Computed values

Calculations on Hf<sub>2</sub>ZrVO<sub>8</sub> (Cmmm, No. 65) (under biaxial strain of -3.6% in the (001) plane) with PBEsol+U yield a magnetic moment per atom of 0.08 μB per atom. With LDA (VWN), we obtain for ZrFe<sub>6</sub>Ge<sub>6</sub> (P6/mmm, No. 191) (under biaxial strain of -1.2% in the (11-20) plane) a magnetic moment per atom of 0.62 μB per atom. With DFT (PBEsol), we obtain for Heusler MnCo<sub>2</sub>Si (Fm-3m, No. 225) (under 2.5 GPa pressure) a magnetic moment per atom of 1.25 μB per atom. Measurements on MnCo2Si (Fm-3m) at ambient pressure find a saturation moment per atom of 1.225 μB. Calculations on Fe<sub>3</sub>Pt<sub>2</sub>Ni<sub>3</sub> (Pmmm, No. 47) (under biaxial strain of +0.5% in the (010) plane) with DFT (PBE) yield a magnetic moment per atom of 1.42 μB per atom.